## Cu (Fm-3m)
DFT (PBE) results
cell volume per atom: 12 Å³ per atom
expt.: volume = 11.81 Å³/atom (diffraction)

## Na₃LiZn₂S₄ (Imm2), at 5 GPa
DFT (PBEsol) results
remark: doubtful
harmonic average of the effective mass of holes over crystal directions: 0.509 mₑ

## Fe₆PdNi (P4/mmm), -3% biaxial strain in the (001) plane
DFT (PBEsol) results
strain along the (001) plane normal: 5.829 %

## Al₂SiO₅ (Pnnm)
DFT (PBE) results
unit-cell parameter a: 7.877 angstrom
b: 7.980 angstrom
lattice parameter c: 5.613 angstrom
ρ: 3.050 g/cm3
mean nearest-neighbor separation: 1.717 angstrom
shortest bond length from O to its first coordination sphere: 1.636 angstrom
expt.: a = 7.793, b = 7.897, c = 5.556 Å (single crystal, single-crystal X-ray diffraction, on the paper's own axes), density = 3.2 g/cm³ (andalusite)

## Mg3GaAlO6 (R3m), +1.5% uniaxial strain along [0001]
DFT (PBE) results
theoretical direct band gap: 2.915 eV

## NbTi₃O₈ (C2/m), +1.2% biaxial strain in the (001) plane
DFT (PBE) results
cell volume per atom: 11 Å³ per atom

## Bi2RuFeO6 (R3), +2% biaxial strain in the (0001) plane, other dimensions held
r2SCAN meta-GGA results
spin polarisation of the electronic states near the Fermi level: -99.97 %
max. atomic spin moment ms: 3.930 μ_B

## Tl₂BiSbSe₄ (C2/m), +1% biaxial strain in the (010) plane
CHGNet 0.3.0 (machine-learned potential) results
cell volume per atom: 31 Å³ per atom

## Sn₂SSe₃ (P6̄m2)
PBE+D3(BJ) results
E_f: -0.2 eV per atom

## Ga₂Al₂SbAs₃ (Cm), +2.25% biaxial strain in the (010) plane
DFT (PBE) results
strain energy: 9.761 meV atom⁻¹
average in-plane normal stress (+ tensile, − compressive): 2.747 GPa

## Li₄CaCdSi₂ (R3̄m)
DFT (PBEsol) results
bulk modulus B0: 44 GPa

## Ga₄AsPSb₂ (P4̄m2), +3.38% shear strain between [110] and [001]
DFT (PBE) results
mean nearest-neighbor separation: 2.519 angstrom
shortest bond length from P to its first coordination sphere: 2.453 angstrom
largest P–ligand distance in the first coordination shell: 2.477 angstrom

## YAu₂ (I4/mmm)
DFT (PBEsol) results
lowest zone-centre optic mode frequency (negative when imaginary): 79.55 cm⁻¹

## KBiO₂ (R3̄m), on the lattice of RbBiO2
DFT (PBEsol) results
elastic stiffness c13: 21.77 GPa
elastic stiffness c33: 91.66 GPa
elastic stiffness c44: 21.13 GPa
Hill-averaged Poisson ratio: 0.254
polycrystalline P-wave velocity: 3.912 km s⁻¹
transverse sound velocity vt of the polycrystalline aggregate: 2.247 km s⁻¹

## Sn₂CrWTe₆, two-dimensional structure
DFT (PBE) results
work function Φ: 4.5 eV

## BiTe (bismuth monotelluride) (P3̄m1)
PBE+D3(BJ) results
G_Hill: 24.84 GPa
VRH Young's modulus: 61.99 GPa
elastic stiffness c11: 77.85 GPa
elastic stiffness c12: 19.20 GPa
elastic stiffness c13: 30.28 GPa
elastic stiffness c33: 55.00 GPa

## sellaite (magnesium fluoride), -0.5% biaxial strain in the (001) plane
HSE06@PBE results
theoretical band-gap energy: 9.4 eV
expt.: unstrained MgF2 (P42/mnm): band gap = 12.2 eV

## InAg₃O₂ (R3̄m)
SevenNet-0 (machine-learned potential) results
remark: doubtful: it relaxed to a cell whose proportions differ from the given one's by over 8%; without LO-TO splitting
top zone-centre optical mode: 453 cm⁻¹

## Mn₂NiSi (F4̄3m), on the lattice of Mn2RuSi
DFT (PBEsol) results
near-Fermi-level density of states (DOS, window half-width ≈ 0.2 eV): 0.953 states/eV per atom
average vF: 1.352 10⁵ m/s
spin polarisation of the electronic states near the Fermi level: 45.03 %
max. atomic spin moment ms: 2.718 μ_B

## MgZnO₂ (R3m)
PBE+D3 results
cell volume per atom: 12 Å³ per atom

## Ti₂CN (P3̄m1), +1.5% uniaxial strain along [0001]
GFN1-xTB (tight binding) results
strain energy: 3.017 meV atom⁻¹
uniaxial stress (tension positive): 5.739 GPa

## Al₂NP (Amm2)
PBE+D3(BJ) results
cell volume per atom: 14 Å³ per atom

## Hg₃SSeTe (P3m1)
SevenNet-0 (machine-learned potential) results
G_Hill: 8.51 GPa
VRH Young's modulus: 23.79 GPa
elastic stiffness c11: 50.84 GPa
elastic stiffness c12: 31.64 GPa
elastic stiffness c13: 31.31 GPa
elastic stiffness c33: 62.30 GPa

## Zn₃SO₂ (Cmc2₁), +1.5% biaxial strain in the (001) plane
HSE06@PBE results
remark: doubtful: the step to a band edge, which was taken from another method's bands, may not hold here
theoretical band-gap energy: 2.6 eV